TaWSe4, sheet, on the lattice of TaWS4 by GGA-PBEsol → mean distance to the nearest neighbour 2.530 Å, height between the outermost atoms 3.524 Å, mean distance from the Se site to its 3 nearest neighbours 2.542 Å
Sc2InAlO6 (space group R3, #146), +2% biaxial strain in (0001), no Poisson relaxation by r²SCAN → computed smallest direct gap 4.288 eV
orthorhombic platinum silicide by GGA-PBEsol (remark: doubtful: it includes the strain energy of another functional's geometry) → formation energy -0.69 eV per atom; vs measured: formation enthalpy = -120 kJ/mol, or -0.62 eV/atom (298.15 K)
L12 ScIn3 by GGA-PBE → volume 23.1 Å³ per atom; vs measured: volume = 22.18 Å³/atom (diffraction)
Ni2NCl (space group P-4m2, #115) by GGA-PBEsol → formation energy 0.06 eV per atom
CaZn2P2 (space group P-3m1), +3% biaxial strain in the (10-10) plane by PBE0 → computed smallest direct gap 2.578 eV
MoWTe4 (space group P-6m2, #187) by rVV10 (remark: doubtful) → formation energy -0.08 eV per atom
tantalum phosphide (space group P-6m2, #187), -1.2% biaxial strain parallel to (0001) by PET-OMat-S (machine-learned potential) → energy relative to the unstrained cell 4.844 meV/atom, mean in-plane stress, positive in tension -4.137 GPa
Ti4NiP (space group P4/mcc, #124), +0.75% biaxial strain parallel to (100) by revPBE → computed band gap 0.00 eV
wurtzite ZnS (space group P63mc), -2.4% biaxial strain in the (11-20) plane by GGA-PBE (remark: without LO-TO splitting) → highest zone-center phonon 338 cm⁻¹; vs measured: unstrained ZnS (F-43m): highest zone-centre phonon = 277 cm⁻¹ (Raman scattering at room temperature)
cubic barium titanate (space group Pm-3m, #221) by r²SCAN → electron effective mass 0.64 electron masses; vs measured: BaTiO3 (P4mm): electron mass = 6.5 m_e (n-type)
orthorhombic lanthanum scandate, -2.4% biaxial strain parallel to (001) by DFT-LDA → computed smallest direct gap 3.897 eV; vs measured: unstrained LaScO3 (Pnma): band gap = 6.0 eV (onset of optical conductivity)
SnWO5 (space group I4mm, #107), under 10 GPa pressure by DFT-LDA → computed smallest direct gap 2.319 eV
NbWMo2S8 (space group Pmm2), -1% biaxial strain in the (010) plane by r²SCAN+D3(BJ) → volume 17.9 Å³ per atom
BaSrTiSnO6 (space group Pmmm), -1.2% biaxial strain in the (100) plane by DFT-LDA → volume 12.5 Å³ per atom
TiO2 (space group P42/nmc) by PET-OMat-S (machine-learned potential) → volume 10.2 Å³ per atom; vs measured: TiO2 (P42/mnm): volume = 10.39 Å³/atom (diffraction)